Simulation summary

We ran DFT (PBEsol) on trigonal LaCrTeO₆ [P3̄1c] and found that its atomic volume is 13.3 Å^3/atom. We ran DFT (r2SCAN) on orthorhombic SrGa₂Se₄ [Cccm] ((010) biaxial strain, ε = +2.4%) and found that its longest Ga bond length in the first coordination shell is 2.454 Å and its perpendicular strain ε⊥ along the (010) normal is -1.378 %. When trigonal ordered ZnS₀.₇₅Se₀.₂₅ [P3m1] (+2% strain applied along the [0001] axis) is calculated with DFT-LDA, the computed Eg^dir is 1.440 eV. When trigonal In₂GaN₃ [P3m1] is calculated with PBE+D3, the ΔEf is -0.11 eV/atom. When tetragonal Pb₂ZrTiO₆ [P4mm] (uniaxially strained by -3% along [110], zero transverse strain) is calculated with DFT (PBE), the average nearest-neighbour interatomic distance is 2.059 Å, the shortest Ti–neighbor distance in the first coordination shell is 1.765 Å and the longest Ti bond length in the first coordination shell is 1.765 Å. We ran DFT (r2SCAN) on rock-salt InN [Fm-3m] and found that its compression modulus is 186 GPa. In experiments on it, the bulk modulus is 170 GPa. We ran DFT (PBE) on monoclinic TiPt₂NiSi₄ [Pm] ((010) biaxial strain, ε = +2.4%) and found that its electronic density of states near the Fermi level (within about 0.2 eV) is 0.641 states/eV per atom, its elastic strain energy is 8.489 meV atom⁻¹ and its average in-plane normal stress (+ tensile, − compressive) is 3.274 GPa. We ran SevenNet-0 (machine-learned potential) on trigonal Zr₂MoN₃ [P3̄m1] and found that its isotropic shear modulus μ (Hill approximation) is 39.25 GPa, its Young's modulus (Voigt–Reuss–Hill average) is 112.2 GPa, its elastic constant C11 is 305.6 GPa, its elastic constant C12 is 234.5 GPa, its elastic constant C13 is 247.0 GPa and its elastic constant C33 is 330.6 GPa. We ran MACE-MPA-0 (machine-learned potential) on tetragonal Li₆PbO₅ [I4mm] and found that its isotropic shear modulus μ (Hill approximation) is 43.08 GPa, its Young's modulus (Voigt–Reuss–Hill average) is 110.4 GPa, its elastic constant C11 is 139.5 GPa, its elastic constant C12 is 67.39 GPa, its elastic constant C13 is 43.02 GPa and its elastic constant C33 is 172.7 GPa. When trigonal Co₅Ni₃SiGe₃ [P3m1] (at 8 GPa) is calculated with DFT (PBEsol), the a is 3.891 Å, the c lattice constant is 9.769 Å, the ρ_calc is 9.290 g/cm^3, the average nearest-neighbour interatomic distance is 2.304 Å, the shortest Si–neighbor distance in the first coordination shell is 2.251 Å and the longest Si bond length in the first coordination shell is 2.571 Å. When cubic AgAu₂Bi [F4̄3m] (in the unit cell of AgAu₂Sn) is calculated with DFT (PBEsol), the computed band-gap energy is 0.00 eV. When WS2 [P63/mmc] (-1.2% biaxial strain in the (0001) plane) is calculated with PBE+D3(BJ), the minimum optical phonon frequency ω_min at the Γ point (imaginary modes negative) is 30.67 1/cm, the average ε∞ is 11.53, the n∞ (orientational average) is 3.396 and the optical anisotropy Δn (ne − no) is -1.119. In experiments on WS2 (P63/mmc), the size of the birefringence is 1.31 (roughly, optically negative, for light of 1,550 nm, by spectroscopic ellipsometry, on exfoliated multilayer flakes). In experiments on unstrained WS2 (3R, R3m), the electronic permittivity is 6.8 (along c, 77 K, derived from reflectance at 0.83 um, liquid-nitrogen temperature). In experiments on unstrained WS2 (layered, uniaxial, P63/mmc), the refractive index is 2.44 (at 1550 nm, along c, spectroscopic ellipsometry).